DFT results

[DD-RSH-CAM] GeN4SiZn2 (I-4), tin at the germanium position (Sn_{Ge}), 1/4 substitution: theoretical widest gap near the Fermi level = 4.193 eV, theoretical gap between filled and empty levels = 4.193 eV
[HSE] Gd2Ti2O7 (gadolinium titanate) (Fd-3m): theoretical widest gap near the Fermi level = 4.451 eV, theoretical gap between filled and empty levels = 4.451 eV, largest spin moment on one atom = 6.906 μB; vs expt.: band gap 3.5 eV (cubic pyrochlore), ordered moment 6.7 μB (for Gd, give or take 0.1, the largest, on the ordered three quarters of sites, at 0.03 K, by neutron diffraction, on a powder)
[HISS] Gd4Nb4O15P (P1) (remark: doubtful): theoretical widest gap near the Fermi level = 1.923 eV
[PBEsol+D3(BJ)] In3GaSe3S (R3m): theoretical widest gap near the Fermi level = 0.402 eV, theoretical gap between filled and empty levels = 0.402 eV
[HSE] AgGeInSe4 (I-4), neutral indium monovacancy (V_{In}), simulation box of 35 atoms (remark: doubtful): theoretical widest gap near the Fermi level = 1.028 eV; vs expt.: undoped AgGeInSe4 (tetragonal): band gap 1.58 eV
[r2SCAN50] Ti3SiO8 (Pm), Bi substituting for Ti (site 3 of 3), 1 in 6 (remark: doubtful): theoretical widest gap near the Fermi level = 4.015 eV
[GW (G0W0@r2SCAN)] ordered AlSb0.75P0.25 (P-43m), neutral phosphorus-on-aluminum antisite (P_{Al}), simulation box of 32 atoms: theoretical widest gap near the Fermi level = 0.724 eV, theoretical gap between filled and empty levels = 0.724 eV
[r2SCAN50] As2Ge2Te5 (P-3m1): theoretical widest gap near the Fermi level = 1.875 eV, theoretical gap between filled and empty levels = 1.875 eV
[HSE] MgMoN2 (P6_3/mmc), yttrium at the magnesium position (Y_{Mg}), 1/8 substitution (remark: doubtful): theoretical widest gap near the Fermi level = 0.845 eV, net spin moment of the cell = 0.500 μB, largest spin moment on one atom = 0.149 μB
[HSE] KTlCl2 (P4/mmm), neutral Tl vacancy, 32-atom cell: theoretical widest gap near the Fermi level = 3.318 eV, theoretical gap between filled and empty levels = 0.000 eV
[LDA] ordered Mg0.5Cd0.5Te (R3m), silver at the magnesium position (Ag_{Mg}) (site 1 of 2), 1/8 substitution: theoretical widest gap near the Fermi level = 0.972 eV, theoretical gap between filled and empty levels = 0.000 eV
[HSE] B2O6PtSr (R-3), germanium at the boron position (Ge_{B}), 1/8 substitution: theoretical widest gap near the Fermi level = 1.914 eV, theoretical gap between filled and empty levels = 1.473 eV, net spin moment of the cell = 1 μB, largest spin moment on one atom = 0.643 μB
[GGA-PBEsol] CdCu2S2Se2Si (C2), antimony at the cadmium position (Sb_{Cd}), 1/4 substitution: theoretical widest gap near the Fermi level = 0.408 eV, theoretical gap between filled and empty levels = 0.000 eV
[mBEEF] SiO2 (silicon(IV) oxide) (C2): theoretical widest gap near the Fermi level = 6.365 eV, theoretical gap between filled and empty levels = 6.365 eV; vs expt.: SiO2 (quartz, P3121): band gap 9.0 eV (approximate)
[HSE06+D3(BJ)] S7SeSn3Zr (Pm), neutral sulfur monovacancy (V_{S}) (site 3 of 7), simulation box of 36 atoms: theoretical widest gap near the Fermi level = 1.122 eV, theoretical gap between filled and empty levels = 1.122 eV
[HSE] S6SeSn4Te (R3m), neutral tellurium-on-sulfur antisite (Te_{S}) (site 1 of 2), simulation box of 24 atoms: theoretical widest gap near the Fermi level = 0.431 eV, theoretical gap between filled and empty levels = 0.431 eV
[r²SCAN] orthorhombic magnesium germanium nitride (Pna2_1), boron at the germanium position (B_{Ge}), 1/8 substitution: theoretical widest gap near the Fermi level = 2.931 eV, theoretical gap between filled and empty levels = 0.250 eV; vs expt.: MgGeN2 (Pna21): band gap 4.28 eV (film, optical transmittance)
[GGA-PBEsol] PdS3Si (C2/m): theoretical widest gap near the Fermi level = 0.962 eV, theoretical gap between filled and empty levels = 0.962 eV
[HSE] As4SiSnZn2 (I-4), indium at the zinc position (In_{Zn}) (site 1 of 2), 1/8 substitution: theoretical widest gap near the Fermi level = 1.122 eV, theoretical gap between filled and empty levels = 0.000 eV
[r2SCAN+rVV10] Na2SO3 (disodium sulfite) (P-3), neutral sodium monovacancy (V_{Na}) (site 1 of 3), simulation box of 36 atoms: theoretical widest gap near the Fermi level = 5.274 eV, theoretical gap between filled and empty levels = 0.000 eV
[HSE] Ca2MnO6Sb (C2/m), neutral oxygen monovacancy (V_{O}) (3-fold site), simulation box of 40 atoms (remark: not the ground state): theoretical widest gap near the Fermi level = 1.528 eV, theoretical gap between filled and empty levels = 1.528 eV, net spin moment of the cell = 16 μB, largest spin moment on one atom = 3.468 μB
[sX-LDA] HgS5Se2Zn6 (R3m), neutral selenium-on-sulfur antisite (Se_{S}) (site 2 of 5), simulation box of 42 atoms: theoretical widest gap near the Fermi level = 0.958 eV, theoretical gap between filled and empty levels = 0.958 eV
[HSE] ordered inverse spinel dimagnesium titanate: theoretical widest gap near the Fermi level = 5.181 eV, theoretical gap between filled and empty levels = 5.181 eV
[r2SCAN0] HfTi7Al2N6 (P3m1) (remark: doubtful): theoretical widest gap near the Fermi level = 0.480 eV, theoretical gap between filled and empty levels = 0.480 eV
[HSE] Al2Ga3N2P3 (Cm), neutral gallium monovacancy (V_{Ga}) (site 1 of 3), simulation box of 30 atoms: theoretical widest gap near the Fermi level = 0.524 eV, theoretical gap between filled and empty levels = 0.524 eV, net spin moment of the cell = 1 μB, largest spin moment on one atom = 0.405 μB
[GGA-PBEsol] InNa2S4Tl (P2/m), arsenic at the sulfur position (As_{S}) (next to 2 In, 3 Na and 1 Tl), 1/16 substitution: theoretical widest gap near the Fermi level = 0.437 eV, theoretical gap between filled and empty levels = 0.000 eV
[HSE] Ta2VO6 (P42/mnm), Ga substituting for V, 1 in 4 (remark: not the ground state; doubtful: the moment doesn't fit the electron count, so bands are partly filled on this k-mesh): theoretical widest gap near the Fermi level = 1.020 eV, theoretical gap between filled and empty levels = 0.000 eV, net spin moment of the cell = 9 μB, largest spin moment on one atom = 2.540 μB
[HSE] hexagonal gadolinium indate, nitrogen at the oxygen position (N_{O}) (site 4 of 4), 1/18 substitution (remark: doubtful): theoretical widest gap near the Fermi level = 2.435 eV
[HSE] Sr4SnO6 (R-3c), Ge substituting for Sn, 1 in 4: theoretical widest gap near the Fermi level = 4.614 eV, theoretical gap between filled and empty levels = 4.614 eV
[r2SCAN+rVV10] delafossite AgAlO2 (R-3m), Co substituting for Al, 1 in 16: theoretical widest gap near the Fermi level = 1.671 eV, theoretical gap between filled and empty levels = 1.671 eV; vs expt.: undoped AgAlO2 (R-3m): optical gap 3.6 eV (powder, diffuse reflectance)
[GGA-PBEsol] ordered GaP0.75Sb0.25 (P1), silicon at the antimony position (Si_{Sb}), 1/4 substitution: theoretical widest gap near the Fermi level = 0.251 eV, theoretical gap between filled and empty levels = 0.000 eV
[HSE] fergusonite yttrium orthoniobate (C2/c), indium at the niobium position (In_{Nb}), 1/4 substitution: theoretical widest gap near the Fermi level = 3.318 eV, theoretical gap between filled and empty levels = 1.850 eV, net spin moment of the cell = 2 μB, largest spin moment on one atom = 0.795 μB; vs expt.: undoped YNbO4 (C2/c): band gap 4.1 eV (powder, absorption edge and luminescence excitation)